According to rVV10, Sr2HfSnO6 (space group No. 123) (remark: doubtful) has a harmonic mean of the directional hole effective masses of 1.394 m0.

At the HSE06@PBE level, Mg3Zn3TeS2Se3 (space group No. 157) shows a theoretical min. direct gap of 2.550 eV.

At the PBEsol level, B4N3P (space group Amm2) shows a theoretical electronic band gap of 0.25 eV.

At the PET-MAD-S 1.6+D3(BJ) (machine-learned potential) level, TaNbO5 (space group No. 31) (-1.5% biaxial strain parallel to (010)) shows an E(ε) − E(0) of 7.801 meV per atom and an average in-plane stress (tensile positive) of -6.093 GPa.

At the PET-OMat-S (machine-learned potential) level, hafnium(IV) nitride (space group No. 227) shows a mean atomic volume of 13.3 Å3/atom. In the lab, Hf3N4 (I-43d) shows a volume of 10.75 Å³/atom (diffraction).

At the PBE level, ordered Hf1.5Zr1.5N2O3 (space group No. 8) shows a mean atomic volume of 14.3 Å3/atom.

At the r2SCAN level, a sheet of PtSe (remark: without LO-TO splitting) shows an ω_max(Γ) of 215 cm⁻¹.

According to PBEsol, ordered Ga0.5Al0.5As0.5P0.5 (space group No. 25) (pressure: 3 GPa) (remark: without LO-TO splitting) has an ω_max(Γ) of 444 cm⁻¹.

At the LDA level, BaAl2ZrO6 (space group No. 123) shows a theoretical min. direct gap of 2.086 eV.

At the PBE level, Ga8N5P3 (space group No. 156) shows a unit cell dimension a of 3.465 angstrom, a c lattice constant of 22.89 angstrom, a crystal density of 5.029 g/cc, a mean nearest-neighbor separation of 2.069 angstrom, a smallest first-neighbour distance of phosphorus of 2.250 angstrom and a first-shell P bond distance (max.) of 2.403 angstrom.

At the optB88-vdW level, NbAg (space group P4/mmm) (+1.5% biaxial strain in the (001) plane) shows a DOS within ~0.2 eV of EF of 0.991 states/eV per atom and an average Fermi velocity of 5.230 10⁵ m/s.

At the MACE-MPA-0 (machine-learned potential) level, NbMoN2 (space group No. 164) (uniaxial strain ε = +1% along [0001]) shows an E(ε) − E(0) of 2.448 meV per atom and a uniaxial stress σ (positive in tension) of 7.546 GPa.

At the PBE+U level, K2NaCr3F12 (space group R-3m) shows a magnetic moment of 0.17 Bohr magnetons per atom.

According to LDA, a 2D form of tin telluride (remark: without LO-TO splitting) has an ω_max(Γ) of 158 cm⁻¹.

According to GLLB-SC, ordered CdS0.75Se0.25 (space group No. 8) (pressure: 2 GPa) has a theoretical electronic band gap of 2.04 eV.

According to PET-OMAD-S (machine-learned potential), tantalum pentoxide (space group No. 59) (-2.25% biaxial strain in (100), no Poisson relaxation) (remark: doubtful) has an E(ε) − E(0) of 25.76 meV per atom and an average in-plane stress (tensile positive) of -13.55 GPa.

At the PBE level, Mn4Co8AlSi3 (space group R-3m) shows a max. atomic spin moment ms of 2.940 Bohr magnetons.

At the RPBE level, HgBe2S3 (space group No. 186) shows a harmonic mean of the directional hole effective masses of 0.559 m0.

At the LDA level, strontium hydride fluoride (space group No. 216) shows an enthalpy of formation of -2.44 eV/atom.

According to PBE+D3(BJ), ordered Hf0.2Ti0.8Se2 (space group No. 164) has a mean atomic volume of 21.2 Å3/atom.

At the PBEsol level, Si3P4 (space group P31c) shows a lowest Γ-point phonon frequency excluding acoustic modes (imaginary reported as negative) of 77.51 cm⁻¹.

According to PET-OMAD-S+D3(BJ) (machine-learned potential), ZrSi7C8 (space group No. 6) (remark: without LO-TO splitting) has an ω_max(Γ) of 895 cm⁻¹.

At the GW (G0W0@PBE) level, ordered AlP0.5As0.5 (space group No. 156) (uniaxial strain ε = +1.5% along [11-20]) shows a theoretical electronic band gap of 1.90 eV.

At the PBE+D3(BJ) level, CdSnCu2O4 (space group No. 5) shows a theoretical electronic band gap of 0.00 eV.

At the PBE level, 2H-SiC (space group P63mc) (+1.5% biaxial strain in the (0001) plane) shows an E(ε) − E(0) of 8.139 meV per atom and an average in-plane stress (tensile positive) of 8.244 GPa.

According to r2SCAN, La3AgGeS7 (space group No. 173) has a unit cell dimension a of 10.49 angstrom, a c lattice constant of 5.875 angstrom, a crystal density of 4.875 g/cc and a mean nearest-neighbor separation of 2.469 angstrom. In experiments on it, a = 10.36 Å (hexagonal) and the density is 4.966 g/cm³ (hexagonal, X-ray density).

According to PBEsol, ordered Al0.5Ga0.5P (space group No. 115) (-2.25% axial strain along [110] at fixed cross-section) has a lowest Γ-point phonon frequency excluding acoustic modes (imaginary reported as negative) of 111.5 cm⁻¹.

According to r2SCAN, Pb2CGe (space group No. 115) has a DOS within ~0.2 eV of EF of 0.275 states/eV per atom.

At the PBE level, W3VSe6Te2 (space group No. 156) shows a DOS within ~0.4 eV of EF of 0.170 states/eV per atom, a DOS spin polarization near EF of -25.63 % and a max. atomic spin moment ms of 0.816 Bohr magnetons.

According to PBE+U, Li2MgCrF7 (space group No. 46) has an enthalpy of formation of -3.31 eV/atom.

According to mBJ, CaHgOS (space group P63mc) (+1.6% biaxial strain in the (0001) plane, other dimensions held) has a theoretical min. direct gap of 2.041 eV.

According to PET-MAD-S 1.6+D3(BJ) (machine-learned potential), Lu2ScInN4 (space group R3m) has a lowest Γ-point phonon frequency excluding acoustic modes (imaginary reported as negative) of 89.33 cm⁻¹.